Computed values

compound	symmetry	system	observed	theory	remark	result
Pt2Fe	P-3m1, No. 164	-	-	PW91	-	net magnetic moment μ 1.21 μB/atom
AlGaNP	P3m1, No. 156	-	-	LDA	-	lowest Γ-point phonon frequency excluding acoustic modes (imaginary reported as negative) 117.6 1/cm
bcc Mo	-	-	a = 3.147 Å (powder, 298 K, X-ray diffraction), density = 10.2 g/cm³ (cubic)	PBE	-	a-axis lattice constant 3.158 Å; crystallographic density Dx 10.12 g/cm3; average nearest-neighbor distance 2.735 Å
TiSnS4	P-3m1	+1.6% biaxial strain in the (0001) plane	-	PBE+D3(BJ)	-	E(ε) − E(0) 4.882 meV per atom; ⟨σ∥⟩ (tension positive) 2.451 GPa
ScIn3O6	R3	-	-	PBEsol	-	effective mass of electrons 0.26 m0
NiSi	F-43m, No. 216	under 12 GPa	NiSi (Pnma) at ambient pressure: volume = 12.10 Å³/atom (diffraction)	SevenNet-0 (machine-learned potential)	-	mean atomic volume 15.4 Å^3/atom
V2TiLiO6	Cm, No. 8	(100) biaxial strain, ε = -1.6%	-	PBEsol	-	net magnetic moment μ 0.30 μB/atom
ZrTiS4	P3m1, No. 156	+1.5% [11-20] uniaxial strain	-	LDA	-	mean atomic volume 19.8 Å^3/atom
In2B4N3P3	P3m1, No. 156	-	-	rev-vdW-DF2	doubtful: the cells may differ in a second way, such as a distortion that only some of them made, so their differences needn't come from the stated change	average DOS within approximately ±0.4 eV of the Fermi level 0.273 states/eV per atom
InGa2N3	I-4m2	-	-	PET-OMat-S (machine-learned potential)	-	mean atomic volume 13.1 Å^3/atom
Pb5SSe4	I4/mmm, No. 139	-	-	GFN1-xTB (tight binding)	-	mean atomic volume 25.4 Å^3/atom
AuAg9In2	P4/mmm	-	-	LDA	doubtful	average DOS within approximately ±0.4 eV of the Fermi level 0.249 states/eV per atom